Formula & Space group & Case & Theory & Remark & Calculated electronic band gap [eV] & measured \\
\hline
MnNNb & #109 & +1% biaxial strain parallel to (001) & DFT (PBEsol) & - & 0.00 & - \\
GaMgO$_{4}$Sc & #160 & - & DFT (PBE) & - & 3.10 & - \\
Al$_{6}$VZr & #123 & - & DFT (PBEsol) & - & 0.00 & - \\
CuAu-ordered AsGa$_{2}$Sb & - & -0.5% biaxial strain parallel to (001) & DFT (PBE) & - & 0.00 & unstrained GaAs0.5Sb0.5 (alloy, F-43m): band gap 0.81 eV \\
3R-Se$_{2}$Ta & - & - & r2SCAN+D3(BJ) & - & 0.00 & band gap 0 eV (a metal, no gap) \\
AlGaSb$_{2}$ & #115 & -3% biaxial strain parallel to (001) & HSE06@PBE & - & 0.84 & - \\
Cr$_{6}$N$_{2}$RhRu & #123 & - & DFT (PBEsol) & - & 0.00 & - \\
cubic HfO2 & Fm-3m & - & PBE0@PBE & - & 6.27 & HfO2 (monoclinic, P21/c): band gap 5.8 eV \\
Cd$_{2}$Mg$_{2}$SeTe$_{3}$ & #42 & - & LDA (VWN) & - & 1.22 & - \\
Mg$_{2}$O$_{3}$Zn & #164 & -3% strain along [0001], no Poisson relaxation & HSE06@PBE & - & 5.28 & - \\
Al$_{4}$Cu$_{15}$ & #123 & -1% biaxial strain parallel to (001) & DFT (PBE) & - & 0.00 & - \\
CaAl2HfO6 & R32 & - & r2SCAN+rVV10 & - & 4.57 & - \\
Si & I-43m & +3.6% uniaxial strain along [001], other dimensions held & HSE06@PBE & - & 1.69 & unstrained Si (adamantine, Fd-3m): band gap 1.12 eV (300 K) \\
B2 MgAu & Pm-3m & at 8 GPa & DFT-LDA & - & 0.00 & - \\
CGe$_{4}$Pb$_{4}$Sn & #160 & - & WC & - & 0.00 & - \\
Ba2YGaTe5 & Cmc21 & -1.2% uniaxial strain along [001] & DFT (PBE) & - & 0.31 & unstrained Ba2YGaTe5 (Cmc21): band gap 1.08 eV (powder, diffuse reflectance) \\
HfO$_{10}$Zr$_{4}$ & #87 & +1.5% biaxial strain parallel to (100) & LDA (VWN) & - & 3.03 & - \\
Br$_{3}$Cs$_{3}$I$_{3}$Lu & #160 & P = 1 GPa & HSE06@PBE & - & 4.77 & - \\
15R-CSi & - & - & mBJ & - & 2.91 & band gap 3.02 eV (15R, 0 K, indirect) \\
LaO$_{3}$Sc & #167 & - & HSE06 hybrid DFT & - & 5.81 & LaO3Sc (Pnma): band gap 6.0 eV (onset of optical conductivity) \\
LuNbO$_{4}$ & #115 & - & HSE06 hybrid DFT & - & 2.98 & - \\
CrMoN$_{2}$ & #164 & +1% biaxial strain parallel to (10$\bar{1}$0) & TPSS & doubtful & 0.00 & - \\
Mg$_{4}$O$_{8}$SiSn & #156 & +1.5% strain along [0001], no Poisson relaxation & HSE06@PBE & - & 4.61 & - \\
Hf3Ti2MoN6 & Pm & -1.6% biaxial strain in the (010) plane & DFT (PBEsol) & - & 0.00 & - \\
Ge$_{3}$N$_{8}$Sn$_{3}$ & #174 & - & DFT (PBEsol) & - & 0.49 & - \\
GeSi3O8 & Pmmm & +2.4% biaxial strain in the (001) plane & GLLB-SC & - & 5.78 & - \\
O$_{5}$PbS$_{2}$ & #14 & +2% biaxial strain parallel to (001) & DFT (PBEsol) & - & 3.61 & - \\
In2GaAlO6 & P-6m2, #187 & [0001] axis strained uniaxially by +1.6% & optB88-vdW & - & 1.77 & - \\
NbS$_{2}$Se$_{2}$W & - & two-dimensional crystal & PW91 & - & 0.00 & - \\
BiI$_{4}$Li & #74 & -0.5% biaxial strain parallel to (001) & HSE06@PBE & - & 2.37 & - \\
Br$_{2}$Pb & #166 & - & DFT-LDA & - & 2.20 & Br2Pb (Pnma): band gap 4.1 eV (8 K, two-photon excitation spectroscopy) \\
K$_{2}$NbO$_{6}$Ta & #99 & - & HSE06@PBE & - & 3.47 & KTa0.5Nb0.5O3 (alloy): band gap 3.6 eV \\